Computed values

revTPSS gives monoclinic Al2B4As3PSb2 [Cm, #8] a theoretical band gap of 0.46 eV.
r²SCAN gives monoclinic Mo4ZrHf3Si4 [Pm, #6] a theoretical band gap of 0.00 eV.
LDA predicts that the (11-20) surface of CaMgCu2P2 [P-3m1] (7.9 Å film) has a theoretical band gap of 0.22 eV.
HSE06 gives a (100) film of Ag4Mg2Sr (slab thickness of about 11 Å, indexed in the ordered cell, Ag atoms nearest the surface replaced with Pd) a theoretical band gap of 0.00 eV.
HSE06 predicts that the (110) surface plane of tetragonal AlAg3Au4 [P4/mmm, #123] (10.5 Å thick film) has a theoretical band gap of 0.00 eV.
HISS gives a sheet of orthorhombic palladium tetrafluoride (PdF4) [Cmce, #64] (1-layer slab) (remark: doubtful) a theoretical band gap of 1.73 eV.
HSEsol gives the (010) surface plane of monoclinic CdCu2SiSe3Te [Cm, #8] (8.2 Å thick film) a theoretical band gap of 2.23 eV.
GW (G0W0 from HSE06) gives monoclinic Sb6Se6TeS2 [Cm, #8] a theoretical band gap of 0.71 eV.
When WO3 (P21/c) is measured, the band gap is 2.7 eV (indirect). HSE06 gives hexagonal tungsten trioxide (WO3) [P6322, #182] a theoretical band gap of 2.41 eV.
Experimentally, bulk CuAu3 (ordered L1_2, Pm-3m) has a band gap of 0 eV (metallic, no gap). HSE06 predicts that the (0001) surface plane of hexagonal CuAu3 [P63/mmc, #194] (11.7 Å thick film) has a theoretical band gap of 0.00 eV.
optB88-vdW gives the (100) surface plane of tetragonal GaInNa2Se4 [I-4, #82] (13.4 Å thick film) a theoretical band gap of 1.36 eV.
HISS gives rhombohedral MgB [R-3m, #166] a theoretical band gap of 0.00 eV.
LDA predicts that the (11-20) surface plane of hexagonal ZnAu3 [P-6m2, #187] (7.3 Å thick film) has a theoretical band gap of 0.00 eV.
mBEEF gives rhombohedral HfBaAs2 [R-3m, #166] a theoretical band gap of 0.00 eV.
Experimentally, bulk In2S3 (I41/amd) has a band gap of 2.1 eV. HSE12s gives the (11-20) surface plane of epsilon-indium sulfide (6.6 Å thick film) a theoretical band gap of 1.90 eV.
HSE06 gives the (100) surface of PbCdSnTe3 [Imm2] (4.4 Å film) a theoretical band gap of 1.36 eV.
PBEsol gives the (100) surface of RbAgI2 [I-4m2] (4.5 Å film) a theoretical band gap of 2.47 eV.
r²SCAN predicts that a (001) film of PtIr (≈8 Å thick, Ir → Rh substitution at the outermost Ir sites) has a theoretical band gap of 0.00 eV.
HSE06 gives the (110) surface of Bi2SeO6 [Ccce] (8.0 Å film) a theoretical band gap of 4.03 eV.
PBEsol predicts that orthorhombic Bi3AgO4Br2 [Amm2, #38] has a theoretical band gap of 1.50 eV.
HISS predicts that the (101) surface plane of tetragonal Ga2Co3Fe [P4/mmm, #123] (8.1 Å thick film) has a theoretical band gap of 0.00 eV.
HSE06 gives cubic Al8Pt7Ru [Pm-3m, #221] a theoretical band gap of 0.00 eV.
r2SCAN+SOC gives La3Al3Si [Imm2] a theoretical band gap of 0.00 eV.
HSE06 predicts that monoclinic Pb2SO4F2 [C2/c, #15] has a theoretical band gap of 5.07 eV.
HISS gives the (100) surface of Zr8Au [I4/mmm] (9.5 Å film) a theoretical band gap of 0.00 eV.
WC predicts that the (110) surface plane of orthorhombic In4PtSr [Cmcm, #63] (13.2 Å thick film) has a theoretical band gap of 0.00 eV.
HSE12 gives the (010) surface of Zn5S2SeTe2 [Cm] (6.0 Å film) (remark: doubtful: the step to a band edge, which was taken from another method's bands, may not hold here) a theoretical band gap of 3.11 eV.
Experiment gives bulk Sn4Ir (I41/acd) a band gap of 0 eV (a metal, no gap). r²SCAN predicts that the (010) surface plane of orthorhombic Sn4Ir [Ccce, #68] (17.2 Å thick film) has a theoretical band gap of 0.00 eV.
BLYP gives the (10-11) surface plane of trigonal Ag2Pt [P-3m1, #164] (11.4 Å thick film) a theoretical band gap of 0.00 eV.
PBEsol gives the (110) surface plane of cubic potassium hexafluorogermanate (K2GeF6) [Fm-3m, #225] (8.7 Å thick film) a theoretical band gap of 6.16 eV.
HSE06 predicts that orthorhombic ZnTa2Ti2 [Fmmm, #69] has a theoretical band gap of 0.00 eV.
r2SCAN+D3(BJ) predicts that rhombohedral ordered Ta0.75Nb0.25Se2 [R3m, #160] has a theoretical band gap of 0.00 eV.